Computed values

crystal	symmetry	case	experiment	theory	formation energy per atom [eV/atom]
tetragonal SrTi$_{7}$Al$_{24}$	P4/mmm, no. 123	-	-	r2SCAN	-0.32
tetragonal Mg$_{8}$CrPd$_{40}$Sb$_{7}$	I4/mmm, no. 139	nonmagnetic calculation	-	r2SCAN	-0.44
tetragonal CsCaCo$_{4}$P$_{4}$	P4/mmm, no. 123	-	-	PBEsol	-0.77
trigonal MnNbCl$_{6}$	P-31c, no. 163	-	-	r2SCAN	-1.54
monoclinic Zn$_{2}$Mn$_{3}$O$_{8}$	C2/m, no. 12	-	-	r2SCAN	-1.92
tetragonal CaZr(AsO$_{4}$)$_{2}$	I-4m2, no. 119	-	-	B3LYP	-2.32
trigonal Hf$_{3}$TaFe$_{8}$	P3m1, no. 156	-	-	r2SCAN	-0.20
kappa-Ga$_{2}$O$_{3}$	-	-	Ga2O3 (C2/m): formation enthalpy -259.9 kcal/mol (298 K)	r2SCAN	-2.07
ZrTaRu2	P4/mmm	-	-	r2SCAN	-0.53
VO$_{2}$(M1)	P2$_{1}$/c, no. 14	-	formation enthalpy -342 kcal/mol for V2O4 (298 K)	r2SCAN+U+rVV10	-2.46
monoclinic BaSeO$_{3}$	P2$_{1}$/m, no. 11	-	formation enthalpy -1041 kJ/mol	optB86b-vdW	-2.04
Co2GaGe2	P-3m1	-	-	r2SCAN	-0.07
cubic Ga$_{4}$AsP$_{3}$	P-43m, no. 215	-	-	r2SCAN	-0.50
monoclinic AlV$_{3}$O$_{9}$	C2/c, no. 15	-	-	r2SCAN	-2.65
trigonal Zr$_{36}$N$_{2}$F	P-3m1, no. 164	nonmagnetic calculation	-	r2SCAN	-0.29
CuAg2SbO4	P1	-	-	r2SCAN	-0.67
tetragonal Fe$_{3}$Ni$_{2}$	I4/mmm, no. 139	-	-	r2SCAN	-0.07
tetragonal Sr$_{2}$Pt$_{4}$SiAs$_{2}$	I-4m2, no. 119	-	-	r2SCAN	-0.89
hexagonal Ti$_{4}$ZnN$_{2}$	P6$_{3}$/mmc, no. 194	-	-	r2SCAN	-1.25
cubic V$_{6}$NiGe	Pm-3, no. 200	-	-	r2SCAN	-0.24
orthorhombic Ni$_{3}$RuGe$_{2}$	Pmc2$_{1}$, no. 26	-	-	r2SCAN	-0.24
BeO	P42/mnm	-	BeO (wurtzite, P63mc): formation enthalpy -609.6 kJ/mol (298 K)	r2SCAN	-2.96
cubic TiV$_{4}$W	F-43m, no. 216	-	-	r2SCAN	-0.02
orthorhombic ZrAu$_{3}$	Pmmn, no. 59	-	-	r2SCAN+rVV10	-0.55
orthorhombic Sc$_{6}$Ru$_{5}$In	Immm, no. 71	-	-	r2SCAN	-0.60
Mg16InSn15O48	R3	-	-	r2SCANh	-2.27
trigonal BaMg$_{2}$O$_{3}$	P-3m1, no. 164	-	-	r2SCAN	-2.57
orthorhombic La$_{2}$TiO$_{5}$	-	-	-	HSE06	-3.54
monoclinic CaRh$_{3}$	C2/m, no. 12	-	-	r2SCAN	-0.28
hexagonal Zr$_{3}$Al	P6$_{3}$/mmc, no. 194	-	-	r2SCAN	-0.30
Y$_{2}$C electride	-	-	-	r2SCAN	-0.42
tetragonal ZrVGe	I4/mmm, no. 139	-	-	r2SCAN	-0.76